Simulation summary

We ran r2SCAN meta-GGA on HfOTe [P4/nmm] and found that its atomic volume is 20.2 Å³ per atom.
We ran DFT (PBEsol) on NbTaV [Imma] and found that its atomic volume is 16.6 Å³ per atom.
When ordered ZnS₀.₂₅Se₀.₂₅Te₀.₅ [Cm] ([010] axis strained uniaxially by -1.5%) is calculated with DFT (PBEsol), the atomic volume is 24.1 Å³ per atom.
When FeIn [Cmmm] is calculated with DFT (PBEsol), the atomic volume is 17.4 Å³ per atom.
We ran DFT (PBEsol) on 211 MAX phase vanadium aluminium carbide ((101̄0) in-plane biaxial strain of -0.5%) and found that its atomic volume is 11.6 Å³ per atom.
We ran rSCAN on CsCl-type PdCu and found that its atomic volume is 13.3 Å³ per atom. Measurements on it find a volume of 13.34 Å³/atom (diffraction).
When Pt₃Mg [Cmmm] is calculated with HSE06 hybrid DFT, the atomic volume is 15.2 Å³ per atom. In the lab, Pt3Mg (P4/mmm) shows a volume of 14.00 Å³/atom (diffraction).
When zinc-blende beryllium monoxide is calculated with DFT-LDA, the atomic volume is 6.8 Å³ per atom. Measurements on BeO (P63mc) find a volume of 6.90 Å³/atom (diffraction).
We ran DFT (PBEsol) on NiCu₅Sn₂ [Amm2] and found that its atomic volume is 13.5 Å³ per atom.
We ran r2SCAN meta-GGA on Ge₃Si₂C [I4̄m2] ((001) in-plane biaxial strain of +0.5%) and found that its atomic volume is 18.1 Å³ per atom.
When SrCaAuSb [F4̄3m] is calculated with DFT (PBEsol), the atomic volume is 27.4 Å³ per atom.
We ran DFT (PBEsol) on Lu6P3TeSe2 [C2/m] and found that its atomic volume is 21.7 Å³ per atom.
We ran DFT (PBEsol) on ordered Sc₀.₅In₀.₅N [R3̄m] (pressurized to 6 GPa) and found that its atomic volume is 11.5 Å³ per atom.
When K₃H₂Br [P3̄m1] is calculated with PBEsol+D3(BJ)-ATM, the atomic volume is 24.9 Å³ per atom.
We ran PET-OMat-S (machine-learned potential) on InGaZnO4 [R3m] (-3% uniaxial strain along [11-20]) and found that its atomic volume is 12.0 Å³ per atom.
We ran r2SCAN meta-GGA on Cd₄Hg₂S₄TeSe [P1] ((001) in-plane biaxial strain of +3%) and found that its atomic volume is 28.5 Å³ per atom.